Calculated properties

NaGaSe2 (I4/mcm), (101) surface, 9.9 Å film
functional: PBE0@PBE
calculated smallest direct gap: 3.601 eV

InGaP2 (P3m1)
functional: GGA-PBEsol
lattice parameter along the a axis: 3.986 Å
c lattice constant: 6.594 Å

MgCdCl2Br2 (Cm)
functional: PET-OMAD-S+D3(BJ) (machine-learned potential)
Hill-averaged shear modulus GH: 12.49 GPa
E_VRH: 32.01 GPa
polycrystalline Poisson's ratio ν (Hill average): 0.281

FeRu3 (P63/mmc), (0001) surface, 6.2 Å film
functional: GGA-PBEsol
remark: doubtful
electronic density of states near the Fermi level (within about 0.2 eV): 1.134 states/eV per atom

TiSn2S6 (C2/m), sheet, 1 layer
functional: PET-OMAD-S+D3(BJ) (machine-learned potential)
formation energy: -0.7 eV per atom

Ba2ZnBiSb (Ima2)
functional: PET-OMAD-S (machine-learned potential)
mean atomic volume: 36 A^3/atom

monoclinic ZrO2 (P21/c), (010) surface, 10.5 Å film
functional: revTPSS
remark: doubtful: it includes the strain energy of another functional's geometry
surface formation energy: 2.4 J/m²
lab value: ZrO2 (monoclinic, P21/c): mean surface energy 3.4 J/m² (surface enthalpy, anhydrous surface, averaged over facets, calorimetry on nanoparticles)

GeCr2SiTe6 (R3)
functional: LDA+U
largest local magnetic moment (spin contribution): 3.487 μB

HgGeSb2 (R3m), (11-20) surface, 4.5 Å film
functional: GGA-PBEsol
E_vac − E_CBM: 4.4 eV

SbAs4P3 (R3m)
functional: GGA-PBEsol
electronic density of states near the Fermi level (within about 0.4 eV): 0.190 states/eV per atom
AsP–SbAs mixing energy (R3m endmembers as reference): 68.04 meV/atom

elemental bismuth (Bi), slab cut parallel to the (11-20) plane, about 12 Å thick, with Sn for the outermost Bi
functional: GGA-PBE
mean nearest-neighbour (NN) spacing: 3.024 Å
geometric thickness (center to center of the outermost atoms): 8.712 Å
distance from a substituted site to the nearest host atom in the film: 3.012 Å

W4S5Se3 (Cm), neutral W vacancy (site 1 of 4), 24-atom cell, from the pure elements
functional: MACE-MPA-0+D3(BJ) (machine-learned potential)
E_form: 4.0 eV

α-Ga2O3 (R-3c)
functional: HSE06@PBE
calculated electronic band gap: 4.4 eV
lab value: band gap 5.1 eV (α, corundum)

face-centered cubic nickel, point defect Au_Ni, 1 in 27
functional: GGA-PBEsol
remark: doubtful
total spin moment ms of the cell: 15.58 μB

Ta2NbCN2 (Amm2), (010) surface, 4.6 Å film
functional: MACE-MPA-0 (machine-learned potential)
surface formation energy: 2.8 J/m²

CaZnO2 (P-4m2), point defect Al_Zn, 1 in 8
functional: GGA-PBEsol
average distance from the dopant site to its 4 nearest neighbors: 1.811 Å
volumetric strain based on volume per atom: 9.757 %

beta-tritin tetranitride, (0001) surface, 6.9 Å film
functional: GGA-PBEsol
ionisation energy: 5.3 eV
lab value: Sn3N4 (Fd-3m): ionisation energy 5.9 eV (film)

hcp elemental ruthenium, point defect v_Ru⁰, 36-atom cell, from the pure elements
functional: GFN1-xTB (tight binding)
E_form: 0.8 eV

Ga2AlAs3 (P3m1), (11-20) surface, 4.1 Å film
functional: HSE06@PBE
calculated electronic band gap: 2.4 eV

CoCuAl4 (P4/mmm)
functional: TPSS
electronic density of states near the Fermi level (within about 0.4 eV): 0.451 states/eV per atom

YSc2InGa2N6 (Cm)
functional: r2SCAN meta-GGA
mean atomic volume: 12 A^3/atom

Zn2SSe (P3m1), point defect As_Se, under +3% of biaxial strain in the (0001) plane, 11.1% As
functional: GGA-PBEsol
lattice parameter along the a axis: 3.997 Å
c lattice constant: 6.285 Å
average distance from the dopant site to its 4 nearest neighbors: 2.408 Å
volumetric strain based on volume per atom: 0.317 %

Hf3ZrO8 (I-42m), neutral O vacancy (next to 1 Hf and 1 Zr), 24-atom cell, from the pure elements
functional: SevenNet-l3i5 (machine-learned potential)
E_form: 6.2 eV

GaAlN2 (P3m1), neutral Ga interstitial, 36-atom cell, from the pure elements
functional: DFT-LDA
remark: doubtful: it includes the strain energy of another functional's geometry
E_form: 8.0 eV

Mg3Zn5O8 (P3m1), point defect Ag_Zn (site 5 of 5), 1 in 15
functional: GGA-PBE
calculated largest spacing between adjacent energy levels near the Fermi level: 1.191 eV
calculated energy of the lowest unoccupied state relative to the highest occupied state: 0.000 eV

HfTi2ZrO8 (P422)
functional: GGA-PBE
remark: doubtful: it includes the strain energy of another functional's geometry
Hf3ZrO8–Ti3ZrO8 mixing energy (P-42m endmembers as reference): -44.08 meV/atom

WMo2C3 (Cm), (010) surface, 4.3 Å film
functional: GGA-PBEsol
work function Φ: 4.4 eV

Ta3VZr4C4N4 (P3m1)
functional: GGA-PBE
remark: doubtful: it includes the strain energy of another functional's geometry
TaZrCN–VZrCN mixing energy (P3m1 endmembers as reference): 4.213 meV/atom

InGaAlAs3 (Imm2), neutral Li interstitial, 30-atom cell, from the pure elements
functional: vdW-DF-cx
remark: doubtful: it includes the strain energy of another functional's geometry
E_form: 0.1 eV

TiVSi4 (Amm2), (010) surface, 5.2 Å film
functional: GGA-PBE
surface formation energy: 1.9 J/m²

Ta3Br4Cl4, 2D sheet
functional: GGA-PBEsol
remark: doubtful: the average over energy may be far from the value at the Fermi level itself, and can even change the other way
electronic density of states near the Fermi level (within about 0.4 eV): 0.252 states/eV per atom

Al3GaSb2As2 (Cmm2)
functional: revPBE
formation energy: -0.3 eV per atom